Computed values

Q: What does MACE-MPA-0 (machine-learned potential) give for tetragonal Pt2CuAl intermetallic (space group P4/mmm, no. 123)?
A: The mean atomic volume is 14.1 Å³/atom.

Q: What does PET-OMAD-S (machine-learned potential) give for defect chalcopyrite CdGa2Te4 (space group I-4)?
A: The mean atomic volume is 31.3 Å³/atom.
Experiment gives it a volume of 31.32 Å³/atom (diffraction).

Task: estimate the r2SCAN result for CsCl-type AuLu.
Answer: mean atomic volume 21.5 Å³/atom
Experiment gives it a volume of 21.35 Å³/atom (diffraction).

Task: estimate the r2SCAN result for hcp magnesium metal.
Answer: mean atomic volume 22.6 Å³/atom
In experiments on it, the volume is 23.24 Å³/atom (diffraction).

Task: estimate the LDA result for body-centered cubic rubidium (+0.8% biaxial strain in the (001) plane) (remark: doubtful: the k-mesh, or the interpolation on it, may be too coarse).
Answer: mean atomic volume 77.4 Å³/atom
Experimentally, unstrained Rb (Im-3m) has a volume of 88.56 Å³/atom (90 K, diffraction).

Task: estimate the PBEsol result for wurtzite ZnS (space group P63mc).
Answer: mean atomic volume 19.2 Å³/atom
As measured, it has a volume of 19.81 Å³/atom (diffraction).

Q: What does LDA give for trigonal AlBP2 (space group P3m1, no. 156) (-3% uniaxial strain along [1-100])?
A: The mean atomic volume is 15.1 Å³/atom.

Task: estimate the PET-OMat-S (machine-learned potential) result for gallium(III) nitride (-1% uniaxial strain along [0001]).
Answer: mean atomic volume 11.7 Å³/atom
As measured, unstrained GaN (P63mc) has a volume of 11.52 Å³/atom (diffraction).

Q: What does PBE give for rock-salt scandium mononitride (space group Fm-3m, no. 225) (at 2 GPa)?
A: The mean atomic volume is 11.4 Å³/atom.
Measurements on ScN (Fm-3m) at ambient pressure find a volume of 10.94 Å³/atom (diffraction).

Q: What does MACE-MPA-0 (machine-learned potential) give for kotulskite (palladium monotelluride) (+1.5% biaxial strain in the (0001) plane)?
A: The mean atomic volume is 22.7 Å³/atom.
Measurements on unstrained PdTe (P63/mmc) find a volume of 21.17 Å³/atom (diffraction).

Q: What does bond-order (force field) give for cubic cadmium selenide (space group F-43m, no. 216) (-1.6% uniaxial strain along [001])?
A: The mean atomic volume is 27.5 Å³/atom.
Experimentally, unstrained CdSe (P63mc) has a volume of 28.05 Å³/atom (diffraction).

Task: estimate the PBE result for tetragonal TiAgAl2 intermetallic (space group I-4m2, no. 119).
Answer: mean atomic volume 16.5 Å³/atom